When HfV2O7 (Pa-3) is measured, the volume is 16.77 Å³/atom (diffraction). When hafnium pyrovanadate [Pa-3] is calculated with r2SCAN+U, the volume per atom is 17.5 A^3/atom.